{"formula": "CuCo2O4", "sg": "R3m, No. 160", "case": "+2% strain applied along the [0001] axis", "xc": "GGA-PBEsol", "lattice parameter a [angstrom]": 5.608, "c-axis lattice parameter [angstrom]": 14.39, "mass per unit volume [g/cm3]": 6.238, "average distance from each atom to its closest neighbor [angstrom]": 1.891, "shortest Cu–X distance (X in the first shell) [angstrom]": 1.930, "longest Cu bond length in the first coordination shell [angstrom]": 2.011}
{"formula": "Ca2H2ClBr", "sg": "P4mm, No. 99", "xc": "PBE+D3(BJ)", "lattice parameter a [angstrom]": 3.807, "c-axis lattice parameter [angstrom]": 7.259, "mass per unit volume [g/cm3]": 3.118, "average distance from each atom to its closest neighbor [angstrom]": 2.504, "shortest H–X distance (X in the first shell) [angstrom]": 2.272, "longest H bond length in the first coordination shell [angstrom]": 2.325}
{"formula": "Mn2SeSO8", "sg": "Amm2, No. 38", "case": "spin-paired calculation", "xc": "r2SCAN meta-GGA", "lattice parameter a [angstrom]": 5.446, "cell parameter along the b axis [angstrom]": 5.915, "mass per unit volume [g/cm3]": 4.450, "average distance from each atom to its closest neighbor [angstrom]": 1.637}
{"formula": "In2GaAlO6", "sg": "Cm, No. 8", "case": "biaxial ε_∥ = +2%, (001) plane", "xc": "GGA-PBE", "lattice parameter a [angstrom]": 12.88, "cell parameter along the b axis [angstrom]": 3.303, "c-axis lattice parameter [angstrom]": 6.009, "mass per unit volume [g/cm3]": 5.571, "average distance from each atom to its closest neighbor [angstrom]": 1.935, "shortest Ga–X distance (X in the first shell) [angstrom]": 1.933}
{"formula": "In3GaP4", "sg": "Cm, No. 8", "case": "biaxial ε_∥ = +1.5%, (001) plane", "xc": "GGA-PBE", "lattice parameter a [angstrom]": 15.55, "cell parameter along the b axis [angstrom]": 4.186, "c-axis lattice parameter [angstrom]": 7.116, "mass per unit volume [g/cm3]": 4.389, "average distance from each atom to its closest neighbor [angstrom]": 2.498, "shortest P–X distance (X in the first shell) [angstrom]": 2.433}
{"formula": "HfNbN2", "sg": "P-6m2, No. 187", "case": "biaxial ε_∥ = +1.5%, (0001) plane", "xc": "GGA-PBE", "lattice parameter a [angstrom]": 3.099, "c-axis lattice parameter [angstrom]": 5.517, "mass per unit volume [g/cm3]": 10.84, "average distance from each atom to its closest neighbor [angstrom]": 2.248, "shortest Hf–X distance (X in the first shell) [angstrom]": 2.281, "longest Hf bond length in the first coordination shell [angstrom]": 2.281}
{"formula": "EuMnSiO4", "sg": "P212121, No. 19", "xc": "PBE+U", "lattice parameter a [angstrom]": 5.716, "cell parameter along the b axis [angstrom]": 6.445, "c-axis lattice parameter [angstrom]": 10.76}
{"formula": "HfMoC2O8", "sg": "I-4m2, No. 119", "case": "at 1.5 gigapascals", "xc": "GGA-PBEsol", "lattice parameter a [angstrom]": 6.371, "c-axis lattice parameter [angstrom]": 5.326, "mass per unit volume [g/cm3]": 6.552, "average distance from each atom to its closest neighbor [angstrom]": 1.505, "average of the 8 shortest interatomic distances from the Mo site [angstrom]": 2.106}
{"formula": "Bi2Te2Se", "sg": "R3m, No. 160", "case": "-0.8% strain applied along the [1-100] axis", "expt.": "unstrained Bi2Te2Se (kawazulite, R-3m): density = 8.08 g/cm³ (calculated from X-ray cell)", "xc": "PBE+D3(BJ)", "lattice parameter a [angstrom]": 4.285, "c-axis lattice parameter [angstrom]": 29.62, "mass per unit volume [g/cm3]": 7.916, "average distance from each atom to its closest neighbor [angstrom]": 3.017, "shortest Bi–X distance (X in the first shell) [angstrom]": 2.900, "longest Bi bond length in the first coordination shell [angstrom]": 3.263}
{"formula": "TiWO5", "sg": "I4mm, No. 107", "case": "at 3 gigapascals", "xc": "GGA-PBE", "lattice parameter a [angstrom]": 5.146, "c-axis lattice parameter [angstrom]": 9.127, "mass per unit volume [g/cm3]": 4.283, "average distance from each atom to its closest neighbor [angstrom]": 1.844, "shortest Ti–X distance (X in the first shell) [angstrom]": 1.860, "longest Ti bond length in the first coordination shell [angstrom]": 1.887}
{"formula": "TiSiO4", "sg": "Cmmm, No. 65", "case": "-2.25% strain applied along the [100] axis", "xc": "GGA-PBE", "lattice parameter a [angstrom]": 6.154, "cell parameter along the b axis [angstrom]": 6.349, "c-axis lattice parameter [angstrom]": 2.833, "mass per unit volume [g/cm3]": 4.198, "average distance from each atom to its closest neighbor [angstrom]": 1.822, "shortest Ti–X distance (X in the first shell) [angstrom]": 1.919}
{"formula": "HfMn2", "sg": "P63/mmc, No. 194", "case": "biaxial ε_∥ = +2%, (11-20) plane", "expt.": "unstrained HfMn2 (MgZn2 type, P63/mmc): a = 4.995, c = 8.213 Å (X-ray powder diffraction)", "xc": "DFT-LDA", "lattice parameter a [angstrom]": 4.822, "c-axis lattice parameter [angstrom]": 8.112, "mass per unit volume [g/cm3]": 12.01, "average distance from each atom to its closest neighbor [angstrom]": 2.483, "shortest Hf–X distance (X in the first shell) [angstrom]": 2.760, "longest Hf bond length in the first coordination shell [angstrom]": 3.011}
{"formula": "InAlPAs", "sg": "Pmm2", "case": "+1% uniaxial strain along [001]", "xc": "GGA-PBEsol", "lattice parameter a [angstrom]": 4.053, "cell parameter along the b axis [angstrom]": 4.080, "c-axis lattice parameter [angstrom]": 5.830, "mass per unit volume [g/cm3]": 4.266, "average distance from each atom to its closest neighbor [angstrom]": 2.454, "shortest As–X distance (X in the first shell) [angstrom]": 2.463}
{"formula": "Si3C2Ge", "sg": "I-4m2, No. 119", "xc": "DFT-LDA", "lattice parameter a [angstrom]": 3.315, "c-axis lattice parameter [angstrom]": 14.56, "mass per unit volume [g/cm3]": 3.753, "average distance from each atom to its closest neighbor [angstrom]": 2.000}
{"formula": "BiRuFe2O6", "sg": "R3, No. 146", "xc": "GGA-PBE", "lattice parameter a [angstrom]": 5.346, "c-axis lattice parameter [angstrom]": 14.37, "mass per unit volume [g/cm3]": 7.252, "average distance from each atom to its closest neighbor [angstrom]": 1.996}
{"formula": "TaNbMoSi6", "sg": "P2, No. 3", "case": "+1% strain applied along the [001] axis", "xc": "GGA-PBEsol", "lattice parameter a [angstrom]": 4.705, "cell parameter along the b axis [angstrom]": 6.519, "c-axis lattice parameter [angstrom]": 4.780, "mass per unit volume [g/cm3]": 7.040, "average distance from each atom to its closest neighbor [angstrom]": 2.548, "shortest Si–X distance (X in the first shell) [angstrom]": 2.532}
{"formula": "Zr6GaSn", "sg": "P-6m2, No. 187", "case": "biaxial ε_∥ = -2%, (0001) plane", "xc": "GGA-PBE", "lattice parameter a [angstrom]": 6.100, "c-axis lattice parameter [angstrom]": 5.197, "mass per unit volume [g/cm3]": 7.294, "average distance from each atom to its closest neighbor [angstrom]": 3.018, "shortest Ga–X distance (X in the first shell) [angstrom]": 3.050, "longest Ga bond length in the first coordination shell [angstrom]": 3.122}
{"formula": "MoCoCdAl9", "sg": "P-6m2", "xc": "GGA-PBE", "remark": "doubtful", "lattice parameter a [angstrom]": 8.707, "c-axis lattice parameter [angstrom]": 3.031, "mass per unit volume [g/cm3]": 4.256, "average distance from each atom to its closest neighbor [angstrom]": 2.612}
{"formula": "Hf3Zr2O10", "sg": "R-3m, No. 166", "case": "at 16 gigapascals", "xc": "GGA-PBEsol", "lattice parameter a [angstrom]": 3.500, "c-axis lattice parameter [angstrom]": 42.86, "mass per unit volume [g/cm3]": 9.620, "average distance from each atom to its closest neighbor [angstrom]": 2.136, "shortest O–X distance (X in the first shell) [angstrom]": 2.128, "longest O bond length in the first coordination shell [angstrom]": 2.161}
{"formula": "NaCr3Fe2O8", "sg": "R-3m, No. 166", "xc": "PBE+U", "lattice parameter a [angstrom]": 6.005, "c-axis lattice parameter [angstrom]": 14.80}
{"formula": "EuCo2C2", "sg": "I4/mcm, No. 140", "xc": "PBE+U", "lattice parameter a [angstrom]": 6.138, "c-axis lattice parameter [angstrom]": 8.281}
{"formula": "OsFeNi6", "sg": "C2/m", "xc": "GGA-PBE", "lattice parameter a [angstrom]": 8.049, "cell parameter along the b axis [angstrom]": 3.554, "c-axis lattice parameter [angstrom]": 7.118, "mass per unit volume [g/cm3]": 10.88, "average distance from each atom to its closest neighbor [angstrom]": 2.511, "∠(a, c) of the conventional cell [deg]": 116.3}
{"formula": "cubic perovskite LaCoO3", "case": "at 3 gigapascals", "expt.": "LaCoO3 (Pm-3m) at ambient pressure: a = 3.82 Å (diffraction); LaCoO3 (R-3c) at ambient pressure: density = 7280 kg/m³ (298 K, theoretical density from lattice constants)", "xc": "GGA-PBEsol", "lattice parameter a [angstrom]": 3.760, "mass per unit volume [g/cm3]": 7.679, "average distance from each atom to its closest neighbor [angstrom]": 2.036, "shortest Co–X distance (X in the first shell) [angstrom]": 1.880, "longest Co bond length in the first coordination shell [angstrom]": 1.880, "volume change [%]": -1.351}
{"formula": "Na2LiClBr2", "sg": "P3m1, No. 156", "xc": "GGA-PBE", "lattice parameter a [angstrom]": 4.056, "c-axis lattice parameter [angstrom]": 10.03, "mass per unit volume [g/cm3]": 2.883, "average distance from each atom to its closest neighbor [angstrom]": 2.838, "shortest Cl–X distance (X in the first shell) [angstrom]": 2.744, "longest Cl bond length in the first coordination shell [angstrom]": 2.850}
{"formula": "TaWMo2N4", "sg": "P3m1, No. 156", "case": "-1% strain applied along the [0001] axis", "xc": "GGA-PBEsol", "lattice parameter a [angstrom]": 2.853, "c-axis lattice parameter [angstrom]": 11.34, "mass per unit volume [g/cm3]": 12.73, "average distance from each atom to its closest neighbor [angstrom]": 2.148, "shortest N–X distance (X in the first shell) [angstrom]": 2.122, "longest N bond length in the first coordination shell [angstrom]": 2.247}
{"formula": "LaYAl2O6", "sg": "P4/mmm, No. 123", "xc": "GGA-PBEsol", "lattice parameter a [angstrom]": 5.275, "c-axis lattice parameter [angstrom]": 3.721, "mass per unit volume [g/cm3]": 6.060, "average distance from each atom to its closest neighbor [angstrom]": 2.015}
{"formula": "SnSiC2", "sg": "P3m1", "xc": "GGA-PBEsol", "lattice parameter a [angstrom]": 3.320, "c-axis lattice parameter [angstrom]": 16.41, "mass per unit volume [g/cm3]": 5.431, "average distance from each atom to its closest neighbor [angstrom]": 1.965, "shortest Sn–X distance (X in the first shell) [angstrom]": 2.095, "longest Sn bond length in the first coordination shell [angstrom]": 2.199}
{"formula": "Zn2NiO3", "sg": "P-3m1", "case": "-3% biaxial strain in the (0001) plane", "xc": "GGA-PBE", "lattice parameter a [angstrom]": 2.948, "c-axis lattice parameter [angstrom]": 7.616, "mass per unit volume [g/cm3]": 6.878, "average distance from each atom to its closest neighbor [angstrom]": 2.118, "shortest Zn–X distance (X in the first shell) [angstrom]": 2.132, "longest Zn bond length in the first coordination shell [angstrom]": 2.134}
{"formula": "SnGeSi4", "sg": "Imm2, No. 44", "xc": "GGA-PBEsol", "lattice parameter a [angstrom]": 3.992, "cell parameter along the b axis [angstrom]": 3.998, "c-axis lattice parameter [angstrom]": 16.98, "mass per unit volume [g/cm3]": 3.721, "average distance from each atom to its closest neighbor [angstrom]": 2.421, "shortest Sn–X distance (X in the first shell) [angstrom]": 2.546}
{"formula": "Tm5Ni2In4", "sg": "Pbam, No. 55", "expt.": "a = 7.834 Å (polycrystal, 295 K, powder XRD, on the paper's own axes)", "xc": "GGA-PBE", "lattice parameter a [angstrom]": 7.911, "cell parameter along the b axis [angstrom]": 17.70, "c-axis lattice parameter [angstrom]": 3.569}
{"formula": "TaMo3S8", "sg": "Imm2, No. 44", "case": "-0.5% strain applied along the [001] axis", "xc": "PBE+D3(BJ)", "lattice parameter a [angstrom]": 3.195, "cell parameter along the b axis [angstrom]": 23.91, "c-axis lattice parameter [angstrom]": 5.502, "mass per unit volume [g/cm3]": 5.732, "average distance from each atom to its closest neighbor [angstrom]": 2.407, "shortest S–X distance (X in the first shell) [angstrom]": 2.403}
{"formula": "LiTiO2", "sg": "R3m, No. 160", "expt.": "LiTiO2 (Fm-3m): density = 3.8 g/cm³ (powder, cubic, disordered Li and Ti)", "xc": "r2SCAN meta-GGA", "lattice parameter a [angstrom]": 2.880, "c-axis lattice parameter [angstrom]": 15.51, "mass per unit volume [g/cm3]": 3.882, "average distance from each atom to its closest neighbor [angstrom]": 2.055}